Simulation summary

LaPdAuSn2 (P4/nmm)
functional: TPSS
DOS within ~0.2 eV of EF: 0.407 states/eV per atom

ZnAu2Ga (#194)
functional: MN12-L
DOS within ~0.2 eV of EF: 0.194 states/eV per atom

Pt2Fe5Pd3 (#10), on the lattice of Mn2Fe5Pd3
functional: optB86b-vdW
DOS within ~0.2 eV of EF: 0.582 states/eV per atom
spin polarisation of the electronic states near the Fermi level: -34.77 %
maximum local spin moment: 2.733 μ_B

Hg2Pt2Ga (#15)
functional: vdW-DF2
DOS within ~0.2 eV of EF: 0.323 states/eV per atom

Hf4TlGaN2 (#187)
functional: SCAN
DOS within ~0.2 eV of EF: 0.299 states/eV per atom

Cr5Al (C2/m)
functional: BEEF-vdW
DOS within ~0.2 eV of EF: 0.720 states/eV per atom

Fe7Ni2 (#162)
functional: HISS
DOS within ~0.2 eV of EF: 0.345 states/eV per atom
spin polarisation of the electronic states near the Fermi level: -37.39 %
maximum local spin moment: 3.266 μ_B

Nb3Cr (#12)
functional: optB88-vdW
DOS within ~0.2 eV of EF: 0.983 states/eV per atom
average Fermi velocity: 4.300 10⁵ m/s

Rh3Ru5 (#10), at 2 GPa
functional: PBEsol
DOS within ~0.2 eV of EF: 0.963 states/eV per atom

HfAlGe (#63), -1.5% biaxial strain in the (001) plane
functional: vdW-DF-C09
DOS within ~0.2 eV of EF: 0.433 states/eV per atom

beta-Po
functional: optB88-vdW
remark: doubtful
DOS within ~0.2 eV of EF: 0.613 states/eV per atom
average Fermi velocity: 15.22 10⁵ m/s

Li2CaAg2P2 (R-3m)
functional: r2SCAN
DOS within ~0.2 eV of EF: 0.073 states/eV per atom

Ca2SnTe5 (#8), on the lattice of Ba2SnTe5
functional: PBEsol
DOS within ~0.2 eV of EF: 0.114 states/eV per atom

HfMoSnS6 (#8)
functional: rev-vdW-DF2
DOS within ~0.2 eV of EF: 0.349 states/eV per atom

MnCoGe (#194)
functional: WC
DOS within ~0.2 eV of EF: 0.769 states/eV per atom
spin polarisation of the electronic states near the Fermi level: -9.08 %
maximum local spin moment: 2.497 μ_B
measured: ordered moment 2.4 μB (hexagonal Ni2In-type, for Mn, NMR)

Na2ScRuO6 (#225)
functional: PBEsol
DOS within ~0.2 eV of EF: 0.322 states/eV per atom
modulus of rigidity (Hill average): 70.99 GPa
Young's modulus (Voigt–Reuss–Hill average): 183.6 GPa
c11: 324.6 GPa
c12: 59.57 GPa
c44: 45.47 GPa